Compound; Space group; Case; lab value; Theory; Result
Rb2KAt3; P-3m1, #164; neutral Va_At (next to 3 K and 3 Rb), 24 atoms per supercell, pure elements as reference; -; DFT-PBEsol; E_f 3.2 eV
SrAgAl2Si (100) surface; Imm2, #44; t_film = 4.2 Å; -; r2SCAN+SOC; electron work function 3.4 eV
ZrMnZn4; F-43m; -; -; DFT (LDA); "elastic modulus C44 79.65 GPa; largest atomic spin magnetic moment 1.695 μB; E_MAE (easy axis > 0) 0.000 meV per atom; Ku 0.000 MJ/m³; orbital moment of the most magnetic element 0.025 μB; VRH Poisson's ratio 0.267"
Ta3Nb4Rh; -; (110) film, about 9 Å thick, with V for the outermost Nb; -; DFT-PBEsol; "mean NN distance 2.615 angstrom; thickness t measured between outermost atomic centres 6.640 angstrom; nearest-neighbour distance from a substitution site to the rest of the slab 2.578 angstrom"
AuGaSe2; P42/m, #84; neutral Va_Ga, 32 atoms per supercell, pure elements as reference; -; r2SCAN+D3(BJ); E_f 3.6 eV
La2IrAu3Ga4; P-4m2, #115; -; -; vdW-DF-cx; average DOS within approximately ±0.4 eV of the Fermi level 0.561 states/eV per atom
PtNi7Ge8; Cm, #8; -; -; DFT-PBEsol; average DOS within approximately ±0.4 eV of the Fermi level 0.318 states/eV per atom
CoPtNiAl (11-20) surface; R3m, #160; t_film = 8.1 Å; -; DFT-PBEsol; surface energy per unit area 1.8 J/m2
HgGa4Sb4Te (11-20) surface; R3m, #160; t_film = 6.5 Å; -; DFT (LDA); ionization energy 4.9 eV
4H-Ag (11-20) surface; P63/mmc, #194; t_film = 8.6 Å; bulk Ag (Fm-3m): band gap 0 eV (a metal, no gap); SCAN+rVV10; computed VBM–CBM gap 0.0 eV
Ca4PdAg; P4/mcc, #124; Ni_Pd, substitution level 1/4; -; DFT (r2SCAN); "lattice constant a 7.272 angstrom; c-axis length 6.627 angstrom; average distance from the impurity site to the 10 nearest atoms 3.091 angstrom; relative change in volume per atom -0.691 %"
FeCo3; P-3m1, #164; -; -; PBEsol+DMFT; "maximum long-time d-shell magnetic moment in the paramagnetic phase 0.636 μB; maximum equal-time d-shell moment 1.892 μB"